Computed values

HSE12s+SOC predicts that a (110) surface slab of Sr2AuBi (about 8 Å thick, with antimony in place of the outermost bismuth) (remark: doubtful: the gap is so narrow that the bands may be crossed or inverted) has a theoretical minimum vertical band gap of 0.317 eV. r2SCAN+D3(BJ)-ATM predicts that Ca2AlBiO6 (space group P2_1/c) has a theoretical minimum vertical band gap of 2.488 eV. r2SCAN predicts that the (100) surface of Sc2Ga3AlN6 (space group C2/m) (film 13.6 angstroms in thickness) has a theoretical minimum vertical band gap of 1.389 eV. HISS+SOC predicts that the (010) surface of Li2Ba2ZrS5 (space group C2/m) (4.0 Å film) has a theoretical minimum vertical band gap of 3.864 eV. HSE06 gives the (110) surface of KNaPdSe2 (space group Cmc2_1) (film 7.1 angstroms in thickness) a theoretical minimum vertical band gap of 1.232 eV. HSE06 gives the (11-20) surface of ordered SrZnGe0.5Sn0.5 (space group P-6m2) (film 4.5 angstroms in thickness) a theoretical minimum vertical band gap of 0.722 eV. LDA predicts that the (11-20) surface of KZnSb (space group P-6m2) (film 6.7 angstroms in thickness) has a theoretical minimum vertical band gap of 0.553 eV. PBEsol predicts that the (110) surface of NaCaCoH6 (space group F-43m) (7.3 Å film) has a theoretical minimum vertical band gap of 1.811 eV. r2SCAN gives the (100) surface of Sr2ZnNAs (space group P21/m) (13.0 Å film) a theoretical minimum vertical band gap of 0.781 eV. HSE06 gives CsOsNO3 (space group Pnma) a theoretical minimum vertical band gap of 4.575 eV. r2SCAN gives the (100) surface of CsGaBr4 (space group Pnma) (film 6.1 angstroms in thickness) a theoretical minimum vertical band gap of 4.492 eV. PBEsol gives the (11-20) surface of SrCuAs (space group P6_3/mmc) (film 6.3 angstroms in thickness) a theoretical minimum vertical band gap of 0.159 eV. r2SCAN+D3(BJ) predicts that a sheet of SnSSe (space group P63mc) (1 layer) has a theoretical minimum vertical band gap of 1.749 eV. HSE06+D3(BJ) predicts that a sheet of Ga4Se3S (space group C2/m) (1 layer) has a theoretical minimum vertical band gap of 3.077 eV and a hole effective mass (harmonic mean over directions) of 2.909 mₑ. HSE06 predicts that a (100) film of BeTl2SiTe4 (about 8 Å thick (on the ordered crystal's own axes), with S for the outermost Te) has a theoretical minimum vertical band gap of 1.423 eV. HSE06@PBE predicts that the (11-20) surface of Cs3Cl2Br (space group P-3m1) (film 9.9 angstroms in thickness) has a theoretical minimum vertical band gap of 5.003 eV. MS1 gives the (100) surface of YCuSTe (space group P2_1/c) (film 12.4 angstroms in thickness) a theoretical minimum vertical band gap of 0.832 eV. HISS+SOC gives Ca2PbI6 (space group P-31m) a theoretical minimum vertical band gap of 3.407 eV and a hole effective mass (harmonic mean over directions) of 2.211 mₑ. HISS gives a two-dimensional structure of La2GeI2 (space group R-3m) (layer count 1) a theoretical minimum vertical band gap of 0.954 eV and a hole effective mass (harmonic mean over directions) of 0.587 mₑ. HSE12 predicts that the (001) surface of K2TlVSe4 (space group I-42m) (7.6 Å film) has a theoretical minimum vertical band gap of 2.774 eV. HSE06 predicts that the (10-10) surface of Sc2S3 (space group R-3c) (7.4 Å film) has a theoretical minimum vertical band gap of 2.768 eV. As measured, bulk Sc2S3 (Fddd) has a band gap of 2.53 eV (powder, diffuse reflection spectroscopy). LDA gives the (110) surface of KTiPSe5 (space group C2/m) (film 13.5 angstroms in thickness) a theoretical minimum vertical band gap of 0.974 eV. HSEsol predicts that Cu2HgSiSeTe3 (space group Cm) has a theoretical minimum vertical band gap of 0.705 eV. mBEEF predicts that YAgSe2 (space group P-3m1) has a theoretical minimum vertical band gap of 2.071 eV. PBEsol predicts that a (110) surface slab of BaInTaO5 (ca. 11 Å thick, in the ordered crystal's own setting) has a theoretical minimum vertical band gap of 2.656 eV. LDA gives the (100) surface of Sr2Cu2ZnO2S2 (space group I4/mmm) (6.0 Å film) a theoretical minimum vertical band gap of 0.243 eV. HISS predicts that the (101) surface of Zr2N2O (space group I4/mmm) (film 3.8 angstroms in thickness) has a theoretical minimum vertical band gap of 4.857 eV. HSE06 gives ordered GeSe0.5Te0.5 (space group P2_1/m) a theoretical minimum vertical band gap of 0.592 eV. HSE06 predicts that the (11-20) surface of ordered Mg0.4Zn0.6S0.2Te0.8 (space group R3m) (film 8.6 angstroms in thickness) has a theoretical minimum vertical band gap of 2.875 eV. HSE06 predicts that the (110) surface of NaPSe3 (space group C2/m) (film 12.0 angstroms in thickness) has a theoretical minimum vertical band gap of 2.365 eV. N12-SX gives the (100) surface of MgHg4Se5 (space group I-4m2) (6.5 Å film) a theoretical minimum vertical band gap of 1.356 eV. PBEsol gives In2SnO5 (space group Cmcm) a theoretical minimum vertical band gap of 1.416 eV.